Calculated properties

Ra2Cu2Cm2Ti2O11 (space group No. 123) by r²SCAN+U -> average volume per atom 13.1 Å3/atom
AsHf2PS2 (space group No. 44) by r2SCAN -> average volume per atom 18.3 Å3/atom
Br8GeK3Tl3 (space group No. 166) by r²SCAN+rVV10 -> average volume per atom 36.9 Å3/atom
Co3Y2 (space group No. 71) by r2SCAN -> average volume per atom 17.9 Å3/atom
Pd7Sc3 (space group No. 12) by r2SCAN -> average volume per atom 16.1 Å3/atom
CuS2Sc (space group No. 12) by r2SCAN -> average volume per atom 18.9 Å3/atom; vs measured: CuS2Sc (P3m1): volume = 18.40 Å³/atom (diffraction)
Nb2TaTi8 (space group No. 12) by r2SCAN -> average volume per atom 17.6 Å3/atom
Ca5Ga7Rh12 (space group No. 166) by r2SCAN -> average volume per atom 17.2 Å3/atom